Simulation summary

r2SCAN run on In2Pt6Ti (P-3m1, #164) finished: volume = 17.1 Å³ per atom
r2SCAN+rVV10 run on LiBeSb (F-43m) finished: volume = 16.8 Å³ per atom [experimental value: LiBeSb (P63mc): volume 16.78 Å³/atom (diffraction)]
r2SCAN run on CuAu-type copper indium sulfide finished: volume = 21.2 Å³ per atom [experimental value: CuInS2 (I-42d): volume 21.20 Å³/atom (diffraction)]
LDA run on LaPt4Hg (F-43m) finished: volume = 18.0 Å³ per atom